Simulation summary

## CdGeAs2 (Fdd2, #43)
PBE results
calculated Eg: 0.00 eV
experiment: CdGeAs2 (I-42d): band gap 0.53 eV

## GeSi2O6 (C2, #5), +2% uniaxial strain along [001]
PBE results
calculated Eg: 4.87 eV

## A15 Cr3Si
PBE results
a-axis lattice constant: 4.511 Å
volumetric mass density: 6.661 g/cc
average nearest-neighbor distance: 2.322 Å
experiment: a = 4.56 Å (cubic), density 6.45 g/cm³ (cubic, theoretical density)

## LaYGa2O6 (R32)
SCAN results
average electron effective mass: 0.49 m0